Simulation summary

formula, symmetry, case, method, remark, result, experimental value
Sn6SiS8, F-43m, -, r²SCAN, -, mean electron effective mass 0.40 m_e, -
Pt2SnS2Se4, #8, -, r2SCAN+D3(BJ), -, formation energy -0.49 eV/atom, -
rock-salt tin telluride, -, "under biaxial strain of +2% in the (111) plane, other dimensions fixed", PBEsol, "doubtful: the k-mesh, or the interpolation on it, may be too coarse; without LO-TO splitting", highest zone-center phonon frequency 13 cm-1, "unstrained SnTe (rock salt, Fm-3m): zone-centre TO phonon 3.2 meV (4 K)"
AlSc2YN4, #166, +1.6% isotropic strain within the (10-10) plane, r2SCAN+D3(BJ)-ATM, -, "energy relative to the unstrained cell 7.560 meV/atom; mean in-plane stress, positive in tension 6.503 GPa", -
Au2Ag2SnSb, R3m, -, r²SCAN, -, formation energy 0.00 eV/atom, -
MgAgAs-type NiLuSb, -, at 8 gigapascals, HSE06, -, theoretical smallest direct gap 1.692 eV, -
Pt2P3N, #4, -, MACE-MPA-0 (machine-learned potential), -, shear modulus (Hill average) 62.02 GPa; Young's modulus (Hill average) 162.6 GPa; highest zone-centre vibration of the computed cell 570.7 cm⁻¹; energy of mixing from PtN2 and PtP2 in the Pa-3 structure 102.2 meV/atom; Poisson's ratio (Hill average) 0.311; longitudinal speed of sound in a polycrystal 4.881 km/s, -
full-Heusler NbFe2Al, Fm-3m, +2% biaxial strain in the (110) plane, HSE06, -, "theoretical smallest direct gap 0.869 eV; energy relative to the unstrained cell 15.10 meV/atom; mean in-plane stress, positive in tension 9.519 GPa", -
SrRu2O6, P-31m, -, r²SCAN, -, formation energy -1.58 eV/atom, -
Pb3Sn2S3Se2, R3m, -, PET-MAD-S 1.6 (machine-learned potential), -, elastic constant C44 39.29 GPa; Poisson's ratio (Hill average) 0.293; longitudinal speed of sound in a polycrystal 3.545 km/s; transverse speed of sound in a polycrystal 1.919 km/s; elastic Debye temperature 212.4 K, -
Sr6SnO8, Fm-3m, -, PBEsol, -, volume 17.2 Å³/atom, -
Au5Ca, #216, with the lattice vectors of SrAu5, HSE06, -, theoretical band gap 0.00 eV, "unstrained Au5Ca (AuBe5 type, F-43m): band gap 0 eV (a metal, no gap)"
Li3ClI2, #44, +1.5% isotropic strain within the (001) plane, PET-OMat-S+D3(BJ) (machine-learned potential), -, volume 26.7 Å³/atom, -
niobium trialuminide (NbAl3), #194, -, vdW-DF3-opt2, -, formation energy -0.23 eV/atom, "NbAl3 (I4/mmm): formation enthalpy -28.4 kcal/mol, or -0.308 eV/atom (298 K)"
ordered Ga0.5Al1.5NP, #6, -, TASK, -, hole mass (harmonic mean over directions) 0.423 m_e, -
ZnRa2TeO6, #225, -, LDA, doubtful, hole mass (harmonic mean over directions) 1.652 m_e, -
Sc2MoGa5, I4mm, -, AM05, doubtful: it includes the strain energy of another functional's geometry, formation energy -0.44 eV/atom, -
InKSe, #63, -, r²SCAN, -, bulk modulus 27 GPa, -
Sc3PS2, Immm, -, r²SCAN, -, density of states within about 0.2 eV of the Fermi level 0.421 states/eV per atom; shear modulus (Hill average) 66.91 GPa; Young's modulus (Hill average) 164.9 GPa; Poisson's ratio (Hill average) 0.232; longitudinal speed of sound in a polycrystal 7.385 km/s; transverse speed of sound in a polycrystal 4.361 km/s, -
LaCoP, I41md, on the lattice of LaRhP, PBEsol, without LO-TO splitting, highest zone-center phonon frequency 263 cm-1, -
AgBaP, #194, -, PBEsol, -, volume 25.0 Å³/atom, volume 25.76 Å³/atom (diffraction)
ordered In0.4Al0.6Sb0.8As0.2, #160, -, r²SCAN, without LO-TO splitting, highest zone-center phonon frequency 355 cm-1, -
Y3AsTe2, #164, "under biaxial strain of +1.5% in the (0001) plane, other dimensions fixed", PET-OMat-S (machine-learned potential), -, "energy relative to the unstrained cell 5.262 meV/atom; mean in-plane stress, positive in tension 1.944 GPa", -
GaB4P4Sb, #82, -, PBEsol, -, lowest optical phonon at the zone centre (negative if imaginary) 165.3 cm⁻¹; mean electronic relative permittivity 11.16; mean lattice thermal conductivity at 300 K 84.30 W/(m K); lattice thermal conductivity across the c axis at 300 K 80.73 W/(m K); lattice thermal conductivity along the c axis at 300 K 91.44 W/(m K); mean lattice thermal conductivity at 300 K with a single isotope of each element 88.80 W/(m K), -